Calculated properties

Crystal & Space group & Case & experiment & Method & Remark & Result \\
\hline
rock-salt InN & No. 225 & +0.5% uniaxial strain along [111] & - & r²SCAN & - & energy relative to the unstrained cell 0.321 meV/atom; uniaxial stress, positive in tension 1.630 GPa \\
Sr2HfTe4 & Pbam & - & - & SevenNet-l3i5+D3(BJ) (machine-learned potential) & - & volume 33.7 Å³ per atom \\
hexagonal Y3Pt2NiGa3 & No. 189 & - & - & PET-OMat-S (machine-learned potential) & - & bulk modulus 98 GPa \\
orthorhombic Sr2Ta2O7 & No. 63 & at 15 GPa & Sr2Ta2O7 (Cmcm) at ambient pressure: band gap = 4.6 eV & HSE & - & calculated smallest direct gap 4.234 eV \\
tetragonal LaBi2O4Br & No. 123 & - & - & LDA & - & calculated smallest direct gap 1.368 eV \\
tetragonal MoPt2Ag & No. 123 & - & - & r²SCAN & - & formation energy -0.24 eV per atom \\
cubic RuNiZnGa & No. 216 & - & - & GGA-PBEsol & - & bulk modulus 199 GPa \\
cubic La2GaGe & No. 225 & - & - & HSE & - & density of states within about 0.2 eV of the Fermi level 0.561 states/eV per atom; mean Fermi velocity 5.322 10⁵ m/s \\
tetragonal RuZn2 & No. 123 & - & - & GGA-PBEsol & - & shear modulus (Hill average) 46.63 GPa; Young's modulus (Hill average) 124.5 GPa; elastic constant C11 231.3 GPa; elastic constant C12 9.46 GPa; elastic constant C13 115.5 GPa; elastic constant C33 245.5 GPa \\
orthorhombic Ba6NaCd2In3 & No. 71 & +2% biaxial strain in the (010) plane, other dimensions held & - & HSE & - & density of states within about 0.4 eV of the Fermi level 0.733 states/eV per atom; energy relative to the unstrained cell 4.456 meV/atom; mean in-plane stress, positive in tension 0.810 GPa \\
CuC2N3 & Cmcm & +2% biaxial strain in the (001) plane & - & HSE06+D3 & - & volume 15.0 Å³ per atom \\
rhombohedral In2Ga2P3Sb & No. 160 & - & - & GGA-PBEsol & without LO-TO splitting & highest zone-center phonon 353 cm⁻¹ \\